Simulation summary

With r2SCAN-L, we obtain for K2ScInI4Br2 in P-1 an orientationally averaged effective hole mass (harmonic average) of 0.970 m_e. Calculations on Mg₃GeS₄ in I-42m with PBEsol (remark: without LO-TO splitting) yield a highest optical phonon frequency at Γ of 334 cm⁻¹. Calculations on trigonal BaSi₂ in P-3m1 with OFR2 yield a density of states within about 0.2 eV of the Fermi energy of 0.298 states/eV per atom and an average v_F of 5.382 10⁵ m/s. With PBEsol, we obtain for TiZnCs₂Te₄ in I-42m an E_f of -0.73 eV/atom. Calculations on PdMoTi₂ in P4/mmm with MACE-MPA-0 (machine-learned potential) (remark: without LO-TO splitting) yield a highest optical phonon frequency at Γ of 263 cm⁻¹. Calculations on SnHgCu₂Te₄ in I-42m (shear strain of +1.5% between the [110] and [001] directions) with HSE06 yield a calculated band gap of 0.35 eV. Calculations on CuK₂Br in Cmcm with LDA yield an E_f of -0.81 eV/atom. With HSE06, we obtain for Be₂C₃ in Pnnm a calculated band gap of 1.83 eV. Calculations on Y₂MgSiO₆ in R-3 with r²SCAN yield an average electron effective mass of 1.26 m_e. With HSE06, we obtain for FeC₂N₂S₂ in P-1 (remark: doubtful: it includes the strain energy of another functional's geometry) an E_f of 0.15 eV/atom. Calculations on ordered Mg₀.₅Zn₀.₅O in Pmmn ((100) plane strained biaxially by -1.5%) with B1WC yield a calculated minimum direct band gap of 4.708 eV. In experiments on Mg0.5Zn0.5O (alloy, P63mc), the band gap is 4.5 eV (film). With DD-RSH-CAM, we obtain for Cd2Zn3O5 in Cm (+1.2% uniaxial strain along [100]) a calculated band gap of 2.45 eV. Experiment gives Cd0.4Zn0.6O (alloy, wurtzite, P63mc) an optical gap of 2.95 eV (direct, electrodeposited polycrystalline film, optical transmission).